Computed values

Compound  Space group  Case  Functional  Remark  Result  observed
intermetallic CrSn₂  P6₄22, #181  (0001) facet, 12.4 Å film  SevenNet-0 (machine-learned potential)  -  surface energy 0.3 J/m2  -
intermetallic CoPtNi  Imm2, #44  -  SevenNet-l3i5 (machine-learned potential)  -  shear modulus (Hill average) 78.92 GPa; Young's modulus (Hill average) 212.6 GPa  -
niobium aluminum carbide Nb₃AlC₂  P6₃/mmc, #194  neutral niobium vacancy defect (v(Nb)) (3-fold site), 48-atom cell  DFT (r2SCAN)  -  mean outward shift of the defect site's first shell of neighbours 0.002 Å; largest shift of a host atom 0.101 Å  -
intermetallic AuCuSn₂  P6̄m2, #187  -  DFT (PBE)  -  formation energy -0.1 eV/atom  -
intermetallic RbAu₄In₆  P6̄m2, #187  neutral gold on the indium site (Au(In)) (11-fold site), 33-atom cell  DFT (PBEsol)  doubtful  density of states within about 0.4 eV of the Fermi level 0.309 states/eV per atom  -
zinc oxide ZnO  -  (101̄0) facet, 11.2 Å film  PBE+D3(BJ)  -  ionization potential 5.8 eV  ionisation energy = 7.82 eV ((10-10) face)
hafnium telluride HfTe₂  -  ultrathin sheet  DFT (PBE)  -  lattice constant a 3.983 Å; height between the outermost atoms 3.535 Å  -
Co  Fd3̄m, #227  (111) facet, 5.6 Å film  r2SCAN+rVV10  doubtful: it includes the strain energy of another functional's geometry  surface energy 3.0 J/m2  Co (phase not stated): mean surface energy = 2.282 J/m² (high temperature, printed temperature unit doubtful)
In4PSb3  Amm2  -  MACE-MPA-0 (machine-learned potential)  -  bulk modulus 44 GPa  -
alpha-Sr2VO4  I4/mmm  (001) surface, 12.6 Å film  DFT (PBE)  -  density of states within about 0.2 eV of the Fermi level 0.355 states/eV per atom; spin polarisation near the Fermi level 83.92 %; largest spin moment on one atom 0.571 μB  -
Ge5 Si5 Sn2  Pm, #6  -  DFT (PBEsol)  -  lattice constant a 7.015 Å; lattice constant b 4.052 Å; lattice constant c 9.912 Å  -
Al3 As2 P1  I4̄m2, #119  -  SevenNet-0 (machine-learned potential)  -  volume 23 Å³/atom  -